crystal & space group & system & method & atomic volume [Å³ per atom] & experiment \\
\hline
CoFe & R-3m & at 7.5 GPa & MEAM (force field) & 11.1 & CoFe (Pm-3m) at ambient pressure: volume 11.66 Å³/atom (diffraction) \\
Re2WMoO12 & P4mm & - & CHGNet 0.3.0 (machine-learned potential) & 14.0 & - \\
InGa2NAs2 & P3m1 & - & PET-OMAD-S (machine-learned potential) & 20.3 & - \\
HgSTe2Zn2 & P3m1, #156 & - & r²SCAN & 27.5 & - \\